Computed values

r2SCAN meta-GGA gives rhombohedral CsRb2TlCl6 in R3, no. 146 (remark: without LO-TO splitting) a maximum zone-center phonon frequency (no LO-TO splitting) of 247 cm⁻¹.
PET-MAD-S 1.6 (machine-learned potential) gives hexagonal molybdenum phosphide in P-6m2, no. 187 (strained +3% in shear between [0001] and [11-20]) (remark: without LO-TO splitting) a maximum zone-center phonon frequency (no LO-TO splitting) of 386 cm⁻¹. In the lab, unstrained MoP (P-6m2) shows a highest zone-centre phonon of 409 cm⁻¹ (single crystal, Raman at room temperature).
HSE06 hybrid DFT predicts that trigonal SrCa2S3 in P-3m1, no. 164 has a calculated E_g^dir of 4.161 eV.
DFT (PBEsol) gives rhombohedral ordered AlSb0.625As0.375 in R3, no. 146 a ΔE_f of -0.12 eV per atom.
BEEF-vdW predicts that tetragonal Ti3Ge in I4/mmm, no. 139 has a lowest ω_opt(Γ) (< 0 if imaginary) of 168.3 cm⁻¹.
r2SCAN meta-GGA gives MnP-type WP in Pnma a lattice parameter a of 5.737 Å, a b of 3.267 Å, a cell length c of 6.207 Å, a density of 12.27 g cm⁻³, an avg. NN distance r_NN of 2.461 Å and a shortest center-to-vertex distance in the W coordination polyhedron of 2.461 Å. In the lab, it shows a = 5.722, b = 3.243, c = 6.211 Å (MnP-type orthorhombic, 300 K, Pnma setting, powder X-ray diffraction, on the paper's own axes) and a density of 12.4 g/cm³.
HSE06 hybrid DFT predicts that tetragonal PtAg2Cu4 in I4/mmm, no. 139 has a cell volume per atom of 15.6 Å³/atom.
PET-MAD-S 1.6 (machine-learned potential) predicts that tetragonal ordered Mg0.5Zn0.5O in I41/amd, no. 141 (uniaxial strain ε = -0.8% along [001]) has an average lattice thermal conductivity at room temperature of 15.01 W/(m·K), a basal-plane (⊥ c) lattice thermal conductivity at room temperature of 15.03 W/(m·K), a κ_L along the c axis at room temperature of 14.97 W/(m·K) and a directionally averaged lattice thermal conductivity at room temperature without isotope scattering of 15.20 W/(m·K).